Simulation summary

compound; symmetry; case; theory; remark; result; expt.
Pu1 Ru2 Si2; Fmmm; -; DFT-r2SCAN; not the ground state; V/N 16.8 Å3/atom; -
As1 Ba4 O6; R-3c; -; DFT-HSE06; -; "Hill-averaged shear modulus G_H 33.19 GPa; Hill-averaged Young's modulus 84.45 GPa; elastic stiffness constant C11 118.8 GPa; elastic stiffness constant C12 45.06 GPa; elastic stiffness constant C13 22.03 GPa; elastic stiffness constant C33 140.0 GPa"; -
Sb4 Se7 Si1; P-3m1; -; DFT-HSE06; doubtful; calculated electronic band gap 0.36 eV; -
Bi1 Nb1 O6 Sr2; C2/m; -; DFT-HSE06; -; calculated electronic band gap 2.97 eV; -
MoIr3Al2; P4/mmm; -; DFT (LDA); -; density of states N(E) averaged over approximately E_F ± 0.2 eV 0.282 states/eV per atom; -
SiP2O6F2; P-3; +1.5% biaxial strain in the (0001) plane; HLE16; doubtful; hole effective mass (harmonic mean over directions) 3.260 m0; -
La1 S2 Sc5 Se3 Si1; Cm; -; DFT-r2SCAN; -; La-site bond length averaged over the 6 nearest neighbours 2.903 Å; -
Au6 Cu2 Zn1; Fmmm; -; PET-OMat-S (machine-learned potential); -; "Hill-averaged shear modulus G_H 20.42 GPa; Hill-averaged Young's modulus 58.17 GPa; Voigt-Reuss-Hill Poisson ratio ν_VRH 0.424; polycrystalline P-wave velocity 3.149 km/s; transverse wave speed c_T in a polycrystalline solid 1.142 km/s; Debye temperature from elastic constants 152.6 K"; -
La1 Na1 O6 Si2; P4/mmm; -; SevenNet-l3i5 (machine-learned potential); -; V/N 9.8 Å3/atom; -
Al3 Mn1 Si2 Zr3; P-62m; -; PBEsol+DMFT; -; "maximum PM-phase persistent d-shell moment 0.483 μB; highest instantaneous on-site magnetic moment of the d electrons 2.013 μB; quasiparticle mass enhancement 1.169"; -
Mg3 Pd2 Ru1 Si3; P-62m; -; HSE12s; -; calculated electronic band gap 0.00 eV; -
2H-VS2; -; -; PBEsol+SOC; -; magnetic moment per atom 0.26 μ_B/atom; -
Al1 Ni4 U1; F-43m; -; MACE-MPA-0 (machine-learned potential); without LO-TO splitting; maximum zone-center phonon frequency (no LO-TO splitting) 336 1/cm; -
Ca1 Na1 Nb1 O6 Pb1; F-43m; lattice fixed to that of NaSrPbNbO6; TPSS; -; m_e* 0.29 m0; -
β-TeO2; Pbca; +0.8% uniaxial strain along [001]; HSE06+D3; -; V/N 15.8 Å3/atom; unstrained TeO2 (Pbca): volume = 15.36 Å³/atom (diffraction)
Au1 In1 O2; R-3m; -; DFT-PBEsol; -; formation energy from the elements -1.04 eV/atom; -
Au1 Mn5 Pt4; P4/mmm; alternating spin-up and spin-down (110) planes; DFT-HSE06; -; magnetic moment per atom 0.00 μ_B/atom; -
C6H12N2S4; P-1; at 2 GPa; r²SCAN+D3(BJ); -; "lattice parameter a 5.546 Å; lattice parameter b 6.352 Å; lattice parameter c 7.334 Å; ρ_calc 1.743 g/cc; avg. NN distance r_NN 1.202 Å; minimum first-shell coordination distance d_min of H 1.030 Å"; -
Ba2 Ga1 Nb1 O6; Fm-3m; -; MACE-MPA-0+D3(BJ) (machine-learned potential); -; V/N 13.3 Å3/atom; -
Br1 Cu3 I2; Imm2; -; DFT-PBEsol; -; "transverse wave speed c_T in a polycrystalline solid 1.614 km/s; Debye temperature from elastic constants 185.7 K"; -
ilmenite-type ZnTiO3; -; uniaxial ε_[0001] = +1%, ε_⊥ = 0; DFT (LDA); -; m_e* 2.91 m0; -
Co2 Ni5 Pt4; Cm; -; DFT-r2SCAN; -; V/N 12.6 Å3/atom; -
Mo1 Se6 W2; P-6m2; +1.5% biaxial strain parallel to (0001), zero out-of-plane strain; SCAN; -; hole effective mass (harmonic mean over directions) 0.911 m0; -
CoPtNi2Si4; Pm; -1% uniaxial strain along [100]; MS2; -; calculated electronic band gap 0.00 eV; -